DFT results

We ran PET-OMat-S (machine-learned potential) on CdSnGe2P4 (space group I-4) and found that its lowest optical phonon at the zone centre (negative if imaginary) is 54.85 cm⁻¹.
In experiments on Ag3PS4 (Pmn21), the volume is 21.32 Å³/atom (diffraction). We ran HSE06 on silver orthothiophosphate (space group P-43m) and found that its volume is 22.2 Å³ per atom.
We ran HSE06 on Ta2Cu (space group I4/mmm) (on the lattice of Ta2Pt) (remark: without LO-TO splitting) and found that its highest zone-center phonon frequency is 184 cm⁻¹.
We ran PBEsol on Li2MgCl2Br2 (space group Cmmm) and found that its static dielectric constant is 11.5.